Simulation summary

Crystal & Symmetry & Method & Remark & Result & observed \\
\hline
perovskite KCoF$_3$ & - & HSE & - & spin moment of Co 2.65 μB & ordered moment 3.3 μB (perovskite, for Co) \\
Co1 P1 S3 & #12 & r²SCAN & - & spin moment of Co 2.46 μB & ordered moment 3.5 μB (monoclinic layered, single crystal, for Co, 10 K, single-crystal neutron diffraction) \\
Br2 Co1 & #164 & BLYP & it relaxed far from the starting structure & spin moment of Co 2.45 μB & ordered moment 2.86 μB (for Co, 4.2 K) \\
rutile CoF$_2$ & - & r²SCAN0 & - & spin moment of Co 2.67 μB & ordered moment 2.57 μB (for Co, at a low temperature) \\
spinel Co$_3$S$_4$ & - & r²SCAN0 & - & spin moment of Co 2.54 μB & - \\
cubic CoSe2 & Pa-3 & BEEF-vdW & - & spin moment of Co 0.96 μB & - \\
Co1 Ge3 La1 & #107 & r²SCAN+rVV10 & - & spin moment of Co 0.00 μB & - \\
Co2 Mn1 Sn1 & #225 & HSEsol & - & spin moment of Co 1.68 μB; spin moment of Mn 3.96 μB & ordered moment 0.75 μB (L2_1, for Co), ordered moment 4 μB (L2_1, for Mn) \\
Co2 Ge1 Mn1 & #225 & HSE06+D3 & - & spin moment of Co 1.13 μB; spin moment of Mn 3.50 μB & ordered moment 0.93 μB (for Co, XMCD), ordered moment 3.25 μB (for Mn, XMCD) \\
Co1 O6 Sb2 & #136 & optB86b-vdW & - & spin moment of Co 2.48 μB & ordered moment 3.3 μB (for Co, give or take 0.2, extrapolated to 0 K, by neutron diffraction) \\
CoNb2O6 & Pbcn & BLYP & - & spin moment of Co 2.47 μB & - \\
stannite Cu$_2$CoSnS$_4$ & - & BLYP & - & spin moment of Co 2.02 μB & - \\
alpha-Co & #194 & vdW-DF3-opt2 & - & spin moment of Co 1.64 μB & ordered moment 1.71 μB (powder, for Co) \\
inverse spinel CoFe$_2$O$_4$ & #74 & revPBE+D3 & D3 may have made this false & spin moment of Co 2.38 μB; spin moment of Fe 3.51 μB & - \\
Co1 Pt3 & #221 & BEEF-vdW & - & spin moment of Co 2.10 μB; spin moment of Pt 0.39 μB & ordered moment 1.64 μB (Cu3Au type, for Co, atomically ordered), ordered moment 0.26 μB (L1_2 ordered, for Pt, bulk, chemically ordered, polarized neutron scattering) \\
CdCl2-type CoCl$_2$ & #166 & optB88-vdW & - & spin moment of Co 2.49 μB & ordered moment 3.1 μB (rhombohedral, for Co, neutron diffraction) \\
Co2 Fe1 Si1 & #225 & HSE & - & spin moment of Co 1.59 μB; spin moment of Fe 3.30 μB & ordered moment 1.2 μB (L2_1 full Heusler, for Co, 300 K, XMCD at L2), ordered moment 2.6 μB (L2_1 full Heusler, for Fe, 300 K, XMCD at L2) \\
Co2Al5 & P63/mmc & GGA-PBE & - & spin moment of Co 0.00 μB & - \\
YCo3B2 & P6/mmm & vdW-DF2 & - & spin moment of Co 0.00 μB & - \\
spinel CoCr$_2$O$_4$ & - & GGA-PBEsol & - & spin moment of Co 2.15 μB; spin moment of Cr 2.23 μB & - \\
Co2 Ga1 Ti1 & #225 & revPBE+D3 & - & spin moment of Co 0.60 μB & - \\
Co1 S2 & #205 & LDA & - & spin moment of Co 0.00 μB & ordered moment 0.9 μB (pyrite type, for Co, neutron diffraction and NMR) \\
Co1 Ga3 & #136 & optB88-vdW & - & spin moment of Co 0.00 μB & - \\
Heusler Co$_2$MnSi & #225 & vdW-DF-cx & - & spin moment of Co 1.07 μB; spin moment of Mn 2.87 μB & ordered moment 0.75 μB (Heusler, for Co), ordered moment 3.57 μB (Heusler, for Mn) \\